[DFT-HSE06] TaIrGe (space group P-62m, #189): calculated energy band gap = 0.00 eV [observed: TaIrGe (cubic half-Heusler (LiAlSi-type), F-43m): band gap = 1.64 eV (ceramic, 300 K, UV-vis diffuse reflectance)]
[MS-B86bl] 4H-copper: calculated energy band gap = 0.00 eV [observed: Cu (Fm-3m): band gap = 0 eV (a metal, no gap)]
[DFT (LDA)] AuAsO2 (space group P2_1/m, #11), -0.8% biaxial strain in the (001) plane: calculated energy band gap = 1.31 eV
[DD-RSH-CAM] BeCd2O3 (space group Imm2), -2.4% biaxial strain in the (001) plane, other dimensions held: calculated energy band gap = 3.01 eV